Calculated properties

CoCuAl₂ [Pmn2₁, No. 31], (100)-oriented surface, 4.1 Å film by DFT-PBE -> computed band gap 0.00 eV
Ca₂SnO₄ [Pbam, No. 55] by DFT-PBEsol -> computed band gap 2.85 eV; vs measured: band gap 5.05 eV
CdHgZnS₃ [P3m1, No. 156], (112̄0)-oriented surface, 8.2 Å film by DFT (LDA) -> computed band gap 1.31 eV
cubic InN by MS2 -> computed band gap 0.00 eV; vs measured: band gap 0.61 eV (zincblende, direct)
Sn2GeS3Se3 [P31m] by r2SCAN+D3(BJ)-ATM -> computed band gap 0.93 eV
Pb [Fm3̄m, No. 225] by RPBE -> computed band gap 0.00 eV; vs measured: band gap 0 eV (a metal, no gap)
NiIrSi₂ [Pmn2₁, No. 31] by DFT-r2SCAN -> computed band gap 0.00 eV
Cd₃MgZn₂O₆ [P31m, No. 157], (101̄0)-oriented surface, 5.1 Å film by r2SCAN+D4 -> computed band gap 1.73 eV